zinc-blende CdTe [F-43m] / r2SCAN+rVV10 / volume 34.6 Å^3/atom; vs experiment: volume = 34.01 Å³/atom (diffraction)